{"formula": "rhombohedral Al₂CO", "sg": "R3̄m", "xc": "DFT-HSE06", "calculated smallest direct gap [eV]": 1.76}
{"formula": "orthorhombic CsKPb₂Cl₆", "sg": "Amm2", "xc": "DFT-HSE06", "calculated smallest direct gap [eV]": 3.19}
{"formula": "tetragonal ZnGa₂S₄", "sg": "P4̄2m", "xc": "DFT-HSE06", "calculated smallest direct gap [eV]": 3.24, "calculated Eg^SOC [eV]": 3.21}
{"formula": "BaMg2P2", "sg": "P-3m1", "xc": "DFT-HSE06", "calculated smallest direct gap [eV]": 2.50, "calculated Eg^SOC [eV]": 1.77, "ρ [g cm⁻³]": 3.29, "energy relative to the most stable decomposition products [meV per atom]": -117}
{"formula": "monoclinic HfO₂", "xc": "DFT-HSE06", "calculated smallest direct gap [eV]": 5.79, "calculated Eg^SOC [eV]": 5.72, "ρ [g cm⁻³]": 10.08, "energy relative to the most stable decomposition products [meV per atom]": -378, "observed": "smallest direct gap = 5.61 eV (monoclinic, powder, 300 K, diffuse reflectance), band gap = 6.0 eV (monoclinic, approximate), density = 10.108 g/cm³ (monoclinic, baddeleyite type, 298 K, X-ray density)"}
{"formula": "SmGaTe2", "sg": "R-3m", "xc": "DFT-HSE06", "remark": "4f levels left out", "calculated smallest direct gap [eV]": 1.43, "calculated Eg^SOC [eV]": 0.27}
{"formula": "tetragonal Ga₂SbP", "sg": "P4̄m2", "xc": "DFT-HSE06", "calculated smallest direct gap [eV]": 0.83}
{"formula": "rhombohedral MgCdO₂", "sg": "R3̄m", "xc": "DFT-HSE06", "calculated smallest direct gap [eV]": 3.48, "calculated Eg^SOC [eV]": 2.98}
{"formula": "LiNbO3-type MgGeO₃", "xc": "DFT-HSE06", "calculated smallest direct gap [eV]": 4.71, "observed": "MgGeO3 (Pbca): optical gap = 5.68 eV (polycrystal, 295 K, diffuse reflectance)"}
{"formula": "rhombohedral GeSb₂Te₄", "sg": "R3m", "xc": "DFT-HSE06", "calculated smallest direct gap [eV]": 0.45, "calculated Eg^SOC [eV]": 0.00}
{"formula": "KSmO2", "sg": "R-3m", "xc": "DFT-HSE06", "remark": "4f levels left out", "calculated smallest direct gap [eV]": 5.42}
{"formula": "cubic Ca₂Si", "sg": "Fm3̄m", "xc": "DFT-HSE06", "calculated smallest direct gap [eV]": 1.06, "observed": "Ca2Si (Pnma): band gap = 0.9 eV (298 K, from conductivity slope or optical absorption edge, not stated which)"}
{"formula": "cubic Sr₃CaO₄", "sg": "Pm3̄m", "xc": "r2SCAN0", "calculated smallest direct gap [eV]": 5.93, "ρ [g cm⁻³]": 4.70, "energy relative to the most stable decomposition products [meV per atom]": 37}
{"formula": "tetragonal CuIn₂AsTe₂", "sg": "I4̄m2", "xc": "HSE06+D3", "calculated smallest direct gap [eV]": 0.79, "calculated Eg^SOC [eV]": 0.58, "ρ [g cm⁻³]": 6.07, "energy relative to the most stable decomposition products [meV per atom]": 3}
{"formula": "hexagonal CsSmO₂", "sg": "P6₃/mmc", "xc": "DFT-HSE06", "remark": "4f levels left out", "calculated smallest direct gap [eV]": 4.36}
{"formula": "trigonal Mg₂Ga₂Te₂S₃", "sg": "P3̄m1", "xc": "DFT-HSE06", "calculated smallest direct gap [eV]": 2.85, "calculated Eg^SOC [eV]": 1.75}
{"formula": "wurtzite-derived Mg₂SbN₃", "xc": "DFT-HSE06", "calculated smallest direct gap [eV]": 2.77, "calculated Eg^SOC [eV]": 2.77, "ρ [g cm⁻³]": 4.38, "energy relative to the most stable decomposition products [meV per atom]": 43}
{"formula": "MgInCrO4", "sg": "Imma", "xc": "DFT-HSE06", "calculated smallest direct gap [eV]": 4.17, "calculated Eg^SOC [eV]": 4.17}
{"formula": "wurtzite ZnTe", "sg": "P63mc", "xc": "DFT-HSE06", "calculated smallest direct gap [eV]": 2.35, "observed": "ZnTe (P63mc): band gap = 2.3 eV (nanostructure, micro-photoluminescence of single nanowires at room temperature)"}
{"formula": "tetragonal LaSbOSe₂", "sg": "P4/nmm", "xc": "DFT-HSE06", "calculated smallest direct gap [eV]": 0.17, "calculated Eg^SOC [eV]": 0.00, "observed": "band gap = 1.0 eV (powder, diffuse reflectance)"}
{"formula": "tetragonal CuHg₂BS₄", "sg": "I4̄2m", "xc": "DFT-HSE06", "calculated smallest direct gap [eV]": 1.51, "calculated Eg^SOC [eV]": 1.37}
{"formula": "monoclinic CuGeSiP₃", "sg": "Cm", "xc": "DFT-HSE06", "calculated smallest direct gap [eV]": 0.42, "ρ [g cm⁻³]": 3.83, "energy relative to the most stable decomposition products [meV per atom]": 8}
{"formula": "SbBr3", "sg": "Pnma", "xc": "DFT-HSE06", "calculated smallest direct gap [eV]": 3.91}
{"formula": "tetragonal AgCuInGaTe₄", "sg": "I4̄", "xc": "DFT-HSE06", "calculated smallest direct gap [eV]": 1.09, "ρ [g cm⁻³]": 5.86, "energy relative to the most stable decomposition products [meV per atom]": 6}